gamma-In2Se3 (P61): calculated and measured properties

### Lattice constant c
| source | value | notes |
|---|---|---|
| lab | 19.381 Å | - |
| lab | 19.3 Å | hexagonal |
| GGA-PBEsol | 19.43 Å | calculated |

### Bulk modulus
| source | value | notes |
|---|---|---|
| lab | 28.2 GPa | powder, synchrotron X-ray diffraction to 3 GPa |
| r²SCAN | 24 GPa | calculated |
| r2SCAN+rVV10 | 28 GPa | calculated |
| HSE06+D3 | 32 GPa | calculated |

### Band gap
| source | value | notes |
|---|---|---|
| lab | 1.81 eV | γ |
| lab | 2.0 eV | γ, approximate |
| r²SCAN | 1.55 eV | calculated |
| r2SCANh | 2.11 eV | calculated |
| HSE06+D3 | 1.97 eV | calculated |
| PBEsol+D3(BJ) | 0.95 eV | calculated |
| HSE06@PBE | 1.82 eV | calculated |
| GGA-PBE | 1.09 eV | calculated |
| G0W0 with spin-orbit coupling | 2.17 eV | calculated |
| DD-RSH-CAM with spin-orbit coupling | 2.24 eV | calculated |
| GGA-PBEsol | 0.99 eV | calculated |
| GW (G0W0 from HSE06) | 2.42 eV | calculated |
| HSE | 1.95 eV | calculated |
| r2SCAN+rVV10 | 1.50 eV | calculated |
| vdW-DF-cx | 1.07 eV | calculated |
| DD-r2SCANH with spin-orbit coupling | 2.25 eV | calculated |